We ran rigid-ion Morse (force field) on MgNiO2 (No. 156) and found that its average volume per atom is 9.4 Å^3/atom.
We ran AM05 on ordered WGe0.6Si1.4 (No. 42) (uniaxial strain ε = -2% along [100]) and found that its density of electronic states g(E) within roughly 0.4 eV on either side of the Fermi level is 0.179 states/eV per atom.
We ran HSE06@PBE on GeSi2N4 (Pm) (+3% biaxial strain in the (001) plane) and found that its calculated direct gap Eg,dir is 4.993 eV.
When As2BeCe2Te (No. 187) is calculated with HSE06 hybrid DFT, the maximum local spin moment is 0.985 Bohr magnetons.
When Co4Ge4La2Mg (No. 63) is calculated with DFT (PBE), the heat of formation is -0.56 eV/atom.
We ran PBE+D3(BJ) on S2Se2SnV (No. 156) (+1.5% biaxial strain parallel to (0001)) and found that its density of electronic states g(E) within roughly 0.2 eV on either side of the Fermi level is 0.299 states/eV per atom, its spin polarization near the Fermi level is 81.00 %, its maximum local spin moment is 1.167 Bohr magnetons, its total energy per atom referenced to zero strain is 4.088 meV atom⁻¹ and its average in-plane stress (σxx + σyy)/2 (tensile > 0) is 2.054 GPa.
We ran DFT (PBEsol) on KBiS2 (Imma) and found that its relative energy E_rel (reference: R-3m ordering) is 133.8 meV atom⁻¹.
When B1 sodium bromide is calculated with DFT (PBEsol), the average volume per atom is 25.9 Å^3/atom. In the lab, it shows a volume of 26.64 Å³/atom (diffraction).
We ran PET-OMat-S (machine-learned potential) on copper (No. 225) and found that its isotropic aggregate VP is 4.848 km/s, its polycrystalline shear wave velocity is 2.337 km/s and its Debye temperature from elastic constants is 343.8 K. In experiments on Cu (Fm-3m), the longitudinal speed of sound is 4.76 km/s (polycrystal, 295 K), the transverse speed of sound is 2.26 km/s (293 K, isotropic solid) and the Debye temperature is 344 K (fcc).
We ran DFT (PBE) on B3In3Sc (No. 160) (+4.5% biaxial strain parallel to (0001)) and found that its density of electronic states g(E) within roughly 0.2 eV on either side of the Fermi level is 0.381 states/eV per atom.
When ordered AlSb0.25As0.5P0.25 (No. 111) is calculated with DFT (PBE) (remark: without LO-TO splitting), the highest phonon wavenumber at q = 0 (without LO–TO splitting) is 383 cm⁻¹.
We ran DFT-LDA on BiPbSbSi (No. 160) and found that its heat of formation is 0.24 eV/atom.
When ordered AgAl0.5In0.5Te2 (No. 82) is calculated with DFT (PBEsol), the harmonic average of the effective mass of holes over crystal directions is 0.179 m0.
We ran DFT (PBE) on Ni4MgSi (P-6m2) and found that its average volume per atom is 11.7 Å^3/atom.
We ran PBE+U on Eu2IrZn2Al9 (Cmcm) and found that its average volume per atom is 18.5 Å^3/atom.
When cubic cesium calcium bromide is calculated with DFT (PBE), the average volume per atom is 38.3 Å^3/atom.